DFT-PBEsol gives monoclinic cuprous chromite (CuCrO2) (#12) (remark: doubtful) a hole effective mass (harmonic mean over directions) of 2.614 m0.
DFT-PBE gives rhombohedral K2TiWO6 (#160) a volumetric mass density of 5.297 g/cc, a mean nearest-neighbor separation of 2.033 Å, a unit cell dimension a of 5.632 Å, a lattice parameter c of 13.90 Å and a K-site bond length averaged over the 6 nearest neighbours of 2.784 Å.
PBE+D3(BJ) predicts that monoclinic ordered Zr0.5Ti0.5Se2 (#10) has a unit cell dimension a of 5.924 Å, a cell parameter along the b axis of 3.613 Å, a lattice parameter c of 6.265 Å, a volumetric mass density of 5.634 g/cc, a mean nearest-neighbor separation of 2.586 Å and an angle between the a and c axes of the conventional cell of 90.09 deg.
DFT-PBE predicts that trigonal ordered Cd0.25Mg0.75S0.5Se0.5 (#156) (at 8 GPa) has a V/N of 22.6 A^3/atom.
In the lab, unstrained Si3N4 (P31c) shows an optical gap of 5.6 eV (powder, diffuse reflectance edge). RPBE gives alpha-Si3N4 (P31c) (+1% biaxial strain in the (11-20) plane) a computed energy gap of 4.80 eV.
PBE+D3(BJ) predicts that rhombohedral BiInSb2S6 (#160) (at 2 GPa) has a unit cell dimension a of 3.872 Å, a lattice parameter c of 52.38 Å, a volumetric mass density of 5.566 g/cc, a mean nearest-neighbor separation of 2.670 Å and a mean first-shell distance ⟨R⟩ for the S site of 2.745 Å.
PET-OMat-S (machine-learned potential) predicts that rhombohedral Ga2AlBN4 (#160) has a Hill shear modulus of 72.61 GPa, a Hill Young's modulus EH of 194.4 GPa, a C11 of 275.5 GPa, a C12 of 211.1 GPa, a C13 of 88.21 GPa and a C33 of 493.3 GPa.
DFT-PBE gives rhombohedral La2PbSnO6 (#148) (remark: without LO-TO splitting) a highest optical phonon frequency at Γ of 564 1/cm.
DFT-PBE gives an atomically thin sheet of ferrous bromide (FeBr2) (remark: without LO-TO splitting) a highest optical phonon frequency at Γ of 237 1/cm.
Measurements on unstrained ZnSnSb2 (chalcopyrite, I-42d) find a band gap of 0.4 eV (298 K). BLYP+D3 gives ZnSnSb2 (I-42d) (-0.8% uniaxial strain along [001]) a computed energy gap of 0.00 eV.
EAM (force field) gives B2 AuMg (+1.2% uniaxial deformation along [001]) an E(ε) − E(0) of -0.231 meV/atom and a uniaxial tensile stress (negative in compression) of -0.331 GPa.
Experiment gives LaTe (Fm-3m) a volume of 33.32 Å³/atom (diffraction). DFT-PBEsol gives B1 lanthanum monotelluride a V/N of 32.6 A^3/atom.